Within HSE06, HfZr$_{2}$Se$_{6}$ [No. 139] (at 6 GPa) is found to have a calculated band gap of 0.00 eV.
hexagonal InNi$_{2}$ [No. 194] (at 8 GPa) was studied in PBE, where its volume equals 13.4 Å³/atom. When InNi2 (P63/mmc) at ambient pressure is measured, the volume is 13.56 Å³/atom (diffraction).
Within PBEsol, α-Ti [P63/mmc] (+3% uniaxial strain along [11-20]) is found to have a volume of 16.8 Å³/atom. In the lab, unstrained Ti (P63/mmc) shows a volume of 17.66 Å³/atom (diffraction).
Within PET-MAD-S 1.6 (machine-learned potential), GaScN$_{2}$ [No. 156] (on the lattice of ScAlN2) (remark: without LO-TO splitting) is found to have a highest zone-center phonon frequency of 674 cm-1.
Ga2BAs3 [Imm2] (-2% biaxial strain in the (010) plane) was studied in LDA, where its lowest optical phonon at the zone centre (negative if imaginary) equals 76.92 cm⁻¹.
Within PBE, Pb2NbSnO6 [P4/mmm] (remark: doubtful: it includes the strain energy of another functional's geometry) is found to have a formation energy of -1.64 eV/atom.
Within PBEsol, Y$_{3}$Ga$_{2}$ScN$_{6}$ [No. 12] is found to have a hole mass (harmonic mean over directions) of 0.452 m_e, a shear modulus (Hill average) of 68.66 GPa, a Young's modulus (Hill average) of 183.0 GPa, a Poisson's ratio (Hill average) of 0.333 and a longitudinal speed of sound in a polycrystal of 6.718 km/s.
Within PBE, GaIn$_{3}$As$_{2}$Sb$_{2}$ [No. 115] (remark: doubtful) is found to have a shear modulus (Hill average) of 20.76 GPa, a Young's modulus (Hill average) of 53.84 GPa, an elastic constant C11 of 69.56 GPa, an elastic constant C12 of 29.48 GPa, an elastic constant C13 of 33.04 GPa and an elastic constant C33 of 66.39 GPa.
NiAl [R-3m] (started as C2/m) was studied in PBE, where its density equals 5.641 g/cm³, its mean distance to the nearest neighbour equals 2.508 Å, its lattice constant a equals 2.733 Å, its lattice constant c equals 11.69 Å and its shortest distance from Ni to another atom equals 2.508 Å. In experiments on NiAl (B2, Pm-3m), the density is 5.98 g/cm³.
FeB-type titanium monosilicide [No. 62] (+3% uniaxial strain along [100]) was studied in LDA, where its density of states within about 0.2 eV of the Fermi level equals 0.328 states/eV per atom.
Within PET-OMAD-S (machine-learned potential), GeSi$_{2}$O$_{6}$ [No. 5] (+2.4% biaxial strain in the (010) plane) is found to have an energy relative to the unstrained cell of 4.567 meV/atom and a mean in-plane stress, positive in tension of 2.226 GPa.
Ni$_{4}$CeSi [No. 65] (-0.75% biaxial strain in the (001) plane) was studied in PBE, where its energy relative to the unstrained cell equals 1.126 meV/atom and its mean in-plane stress, positive in tension equals -1.868 GPa.
Within PBEsol, Al$_{2}$MgS$_{2}$Se$_{2}$ [No. 109] is found to have a hole mass (harmonic mean over directions) of 0.467 m_e.
Within PBE+D3(BJ), InB$_{5}$N$_{6}$ [No. 155] (remark: doubtful) is found to have a hole mass (harmonic mean over directions) of 0.752 m_e.
Within r2SCAN, PtMnSb [No. 216] is found to have an elastic constant C12 of 101.0 GPa, an elastic constant C44 of 44.36 GPa, a largest spin moment on one atom of 4.120 μB, a Poisson's ratio (Hill average) of 0.364, a longitudinal speed of sound in a polycrystal of 4.003 km/s and a transverse speed of sound in a polycrystal of 1.853 km/s. Experimentally, it has an ordered moment of 4.02 μB (for Mn, the spin part alone, by x-ray magnetic circular dichroism).
Zr$_{2}$SrBaO$_{6}$ [No. 123] (-3% biaxial strain in the (001) plane) was studied in SevenNet-0 (machine-learned potential), where its energy relative to the unstrained cell equals 31.38 meV/atom and its mean in-plane stress, positive in tension equals -11.78 GPa.
Within r2SCAN, BaMgC2O6 [R-3m] (+0.75% biaxial strain in the (10-10) plane) is found to have a hole mass (harmonic mean over directions) of 1.868 m_e.
MgPt [P213] was studied in PET-OMat-S (machine-learned potential), where its volume equals 16.5 Å³/atom.
Within PBEsol, Nb$_{3}$CO$_{2}$ [No. 164] (on the lattice of Nb3CN2) is found to have a density of states within about 0.2 eV of the Fermi level of 0.401 states/eV per atom.
A 2D sheet of TiZrTe$_{4}$ (+2.4% biaxial strain in its plane) was studied in PET-OMat-S (machine-learned potential), where its energy relative to the unstrained cell equals 7.850 meV/atom and its mean in-plane stress, positive in tension equals 1.166 N/m.
Within PBE, NbBiBa$_{2}$O$_{6}$ [No. 123] is found to have a volume of 16.2 Å³/atom.
TaPb$_{2}$ScO$_{6}$ [No. 25] (-1% biaxial strain in the (001) plane) was studied in revTPSS, where its calculated band gap equals 2.58 eV.
Within PBE, TiZrHf$_{2}$O$_{8}$ [No. 160] (at 4 GPa) is found to have a volume of 10.5 Å³/atom.
CuAgO [No. 67] was studied in PBEsol (remark: without LO-TO splitting), where its highest zone-center phonon frequency equals 677 cm-1.
Within PBEsol, a 2D sheet of TiHf$_{3}$S$_{8}$ (-2% biaxial strain in its plane) is found to have a lowest optical phonon at the zone centre (negative if imaginary) of -81.50 cm⁻¹.
GaBAs$_{2}$ [No. 160] (on the lattice of GaBP2) was studied in PBE, where its lowest optical phonon at the zone centre (negative if imaginary) equals 65.01 cm⁻¹.
Within PBEsol, SnHfS$_{4}$ [No. 164] (at 1 GPa) is found to have a hole mass (harmonic mean over directions) of 0.595 m_e.
cubic neodymium rhodium carbide (NdRh3C) [Pm-3m] (+1.5% biaxial strain in (001), no Poisson relaxation) was studied in PBEsol, where its mean distance to the nearest neighbour equals 2.275 Å, its shortest distance from Nd to its first shell of neighbours equals 2.971 Å and its longest distance from Nd to its first shell of neighbours equals 2.993 Å.
VSn2 [Fddd] was studied in r2SCAN, where its calculated band gap equals 0.00 eV.
Within HSE06@PBE, Zn$_{2}$CdMgTe$_{4}$ [No. 8] (-1.5% biaxial strain in the (001) plane) is found to have a calculated band gap of 2.00 eV.
beta-GaSe [P63/mmc] (-1% biaxial strain in the (0001) plane) was studied in PBE+D3(BJ) (remark: without LO-TO splitting), where its highest zone-center phonon frequency equals 308 cm-1. As measured, unstrained GaSe (hexagonal layered (beta), P63/mmc) has a highest zone-centre phonon of 306.4 cm⁻¹ (single crystal, Raman scattering).
Within PBEsol, ilmenite sodium bismuthate [No. 148] is found to have a volume of 14.9 Å³/atom. As measured, it has a volume of 14.31 Å³/atom (diffraction).